Compound; Symmetry; Theory; R2SCAN gap with the coupling [eV]; measured
C15H14N2OS2; P-1; r2SCAN+SOC; 2.23; -
Ca3CdF8; Pm-3m, no. 221; r2SCAN+SOC; 5.89; -
C8H10O4; P-1, no. 2; r2SCAN+SOC; 4.39; -
CaZn2(AsO4)2·4H2O; Pc, no. 7; r2SCAN+SOC; 3.98; -
CuTaO3; C2/m; r2SCAN+SOC; 1.75; CuTaO3 (R-3c): band gap = 2.23 eV (powder, diffuse reflectance)
CsRbAuAs; Ama2; r2SCAN+SOC; 1.21; -
NaTlSrCl6; P-31c; r2SCAN+SOC; 2.76; -
RbGaAs; C2/m, no. 12; r2SCAN+SOC; 0.58; -
Cs2CuICl6; I4/mmm, no. 139; r2SCAN+SOC; 0.20; -
NaTa(BO3)2; R-3; r2SCAN+SOC; 4.47; -
LaAgSe2; P-421m; r2SCAN+SOC; 1.46; -
Y2TiSnO7; Imma, no. 74; r2SCAN+SOC; 3.39; -